{"compound": "rock-salt LaAs", "space_group": "Fm-3m", "method": "BEEF-vdW", "calculated bandgap energy [eV]": 0.0}
{"compound": "Ruddlesden-Popper Sr2HfO4", "space_group": "I4/mmm", "method": "PBE", "atomic volume [Å3/atom]": 16}
{"compound": "Cs4PtCl2", "space_group": "I4/mmm", "method": "r2SCAN+rVV10", "volumetric mass density [g/cm^3]": 4.90, "energy relative to the most stable decomposition products [meV atom⁻¹]": 54, "E_coh per atom [eV/atom]": 3.03}
{"compound": "Tl2ZrSe3", "space_group": "P21/m", "method": "r2SCAN+rVV10", "net magnetic moment μ [μ_B/atom]": 0.0}
{"compound": "Cs2SbS2", "space_group": "C2/m", "method": "r2SCAN+rVV10", "volumetric mass density [g/cm^3]": 3.72, "energy relative to the most stable decomposition products [meV atom⁻¹]": 58, "E_coh per atom [eV/atom]": 3.16}
{"compound": "Pb2ZrO6", "space_group": "P-31m", "method": "HSE06+D3", "E_form [eV/atom]": -1.4}
{"compound": "K2PtI6", "space_group": "R-3", "method": "r2SCAN+rVV10", "atomic volume [Å3/atom]": 38, "measured": "K2PtI6 (P4/mnc): volume = 37.90 Å³/atom (diffraction)"}
{"compound": "Rb7La2Co3", "space_group": "R-3m", "method": "r2SCAN", "net magnetic moment μ [μ_B/atom]": 0.3}
{"compound": "SrGa2N2", "space_group": "R-3m", "method": "r2SCAN", "atomic volume [Å3/atom]": 14}
{"compound": "Cs2P3", "space_group": "Fmmm", "system": "gap: HSE06, wavelength: 589, thickness: 500", "method": "r2SCAN", "calculated Kane energy EP of the lowest direct interband transition [eV]": 0.02}
{"compound": "Y3Ir2Ge3", "space_group": "Cmcm", "method": "r2SCAN", "volumetric mass density [g/cm^3]": 8.96, "E_coh per atom [eV/atom]": 5.80, "Fermi-level density of states [per eV per atom]": 0.38}
{"compound": "CsAgCu2Te2", "space_group": "C2/m", "method": "r2SCAN+rVV10", "E_form [eV/atom]": -0.4}
{"compound": "CsIO4", "space_group": "Pnma", "method": "r2SCAN", "atomic volume [Å3/atom]": 21, "measured": "volume = 21.20 Å³/atom (diffraction)"}
{"compound": "RbNdSe2", "space_group": "R-3m", "method": "PBE", "atomic volume [Å3/atom]": 33, "measured": "volume = 31.93 Å³/atom (153 K, diffraction)"}
{"compound": "LaMnSi2", "space_group": "Cmcm", "method": "r2SCAN", "atomic volume [Å3/atom]": 20, "measured": "volume = 18.86 Å³/atom (293 K, diffraction)"}
{"compound": "Ac2MnFeO6", "space_group": "P-1", "method": "r2SCAN+U", "net magnetic moment μ [μ_B/atom]": 0.7}
{"compound": "LiAlS2", "space_group": "P41212", "method": "PBE", "calculated Eg^dir [eV]": 3.74}
{"compound": "η-MoC", "method": "r2SCAN", "atomic volume [Å3/atom]": 10}
{"compound": "Cs2Cr2O5", "space_group": "I213", "method": "r2SCAN+U", "atomic volume [Å3/atom]": 20}
{"compound": "palmierite-type Ba3V2O8", "method": "r2SCAN", "E_form [eV/atom]": -3.2}
{"compound": "ZrVAs", "space_group": "I4/mmm", "method": "r2SCAN", "volumetric mass density [g/cm^3]": 7.22, "E_coh per atom [eV/atom]": 5.38, "Fermi-level density of states [per eV per atom]": 0.57}
{"compound": "NaAlTe2", "space_group": "P-4m2", "method": "r2SCAN+rVV10", "atomic volume [Å3/atom]": 34}
{"compound": "Cs3Pt2Au2Ga", "space_group": "Pmmn", "method": "r2SCAN", "atomic volume [Å3/atom]": 32}
{"compound": "SmGaSb2", "space_group": "C2221", "system": "compare: mixture", "method": "LDA", "remark": "4f levels left out", "band gap calculated within the local density approximation [eV]": 0.00}